DFT results

With r2SCAN+rVV10, we obtain for RbNbB6O12 (No. 167) a formation energy per atom of -2.7 eV per atom.
Calculations on AlSb (F-43m) with DFT (r2SCAN) yield an electronic part of the relative permittivity at the r²SCAN level of 10.21. Experimentally, AlSb (F-43m) has an electronic permittivity of 9.88 (cubic).
Calculations on NaSbSe2 (No. 227) with DFT (r2SCAN) yield a maximum eigenvalue of the hole effective-mass tensor of 1.17 m₀, a separation ΔE between the top valence band and the next lower band at the hole band edge of 0.00 eV, a smallest vertical gap to the next band up among states near the conduction band edge of 0.59 eV, a closest approach in energy of the top valence band to the next lower band around the VBM of 0.00 eV and a max(m_e*, m_h*) over all directions of 1.17 m₀.
With r2SCAN+rVV10, we obtain for Rb3InAs2 (Ibam) a net spin moment of 0.0 μB/atom.
With r2SCAN+rVV10, we obtain for LuCuTe2 (No. 156) (remark: without LO-TO splitting) an ω_max(Γ) of 171 cm⁻¹.
Calculations on LuMgPd2 (No. 166) with DFT (r2SCAN) yield an atomic volume of 18 A^3/atom.
With anisotropic Eliashberg theory in PBEsol, we obtain for YCuPb (No. 186) a critical temperature within the anisotropic Migdal–Eliashberg formalism of 0.0 K.
Calculations on CsNa2CuO2 (No. 58) (temperature: 300) with DFT (r2SCAN) yield a proportion of heat-carrying phonon scattering due to four-phonon interactions in an r2SCAN BTE calculation at 300 K of 16 % and a phonon mean-free-path at a normalised accumulated thermal conductivity of 0.5 at 300 K (Peierls–Boltzmann equation, r²SCAN) of 3.3 nm.
With r2SCAN with independent particles and r2SCAN's gap, where absorption reaches 1 per μm, we obtain for Zn4N2Te (No. 82) (remark: by direct transitions alone, 0.29 eV above the indirect gap) an absorption onset (α = 1 μm⁻¹) of 1.56 eV.
Calculations on K2HfAs2O6 (No. 166) with an optimally tuned hybrid with spin-orbit coupling yield a calculated energy band gap of 5.8 eV.
With DFT (r2SCAN), we obtain for CrS (No. 194) an atomic volume of 16 A^3/atom. Experimentally, it has a volume of 14.81 Å³/atom (diffraction).
Calculations on K2VO2F3 (No. 62) with hybrid DFT (HSE06) yield a calculated energy band gap of 4.8 eV.
With DFT (PBEsol), we obtain for ScZrHg (No. 107) a resistivity of a square wire of width 8 nm at 300 K of 48.0 μΩ-cm.
Calculations on KRh2P2 (I4/mmm) with DFT (LDA) yield an atomic volume of 19 A^3/atom. In experiments on KRh2P2 (I4/mmm), the volume is 19.59 Å³/atom (diffraction).
Calculations on B2S3 (No. 14) with r2SCAN+rVV10 with independent particles and HSE06's gap yield a high-frequency dielectric constant ε_∞ in the independent-particle approximation of 4.78, an Abbe number V_d of 12.3, a variation of the optical absorption onset with polarisation of 0.12 eV, a theoretical maximum solar cell efficiency for a film 500 nm thick of 0.9 % and an absorption coefficient at 589 nm of 0.00 per μm.
Calculations on Hf3Nb2Ga3H (P63/mcm) with a learned potential, quasi-harmonic to first order, on a structure that the potential relaxed and DFT didn't yield a MLIP-predicted CLTE at T = 300 K, averaged over the three axes of 10.2 ×10⁻⁶ K⁻¹, a mean linear thermal expansion coefficient from 300 to 1000 K predicted by a machine-learning potential of 11.2 ×10⁻⁶ K⁻¹, an average Grüneisen parameter at 300 K from a machine-learning potential of 1.95, a MLIP-predicted isochoric thermal pressure coefficient at 300 K of 4.49 MPa/K, an axial thermal expansivity along a at T = 300 K using a machine-learned force field of 9.7 ×10⁻⁶ K⁻¹ and a coefficient of thermal expansion in the b direction at 300 K calculated with a machine learning interatomic potential of 9.7 ×10⁻⁶ K⁻¹.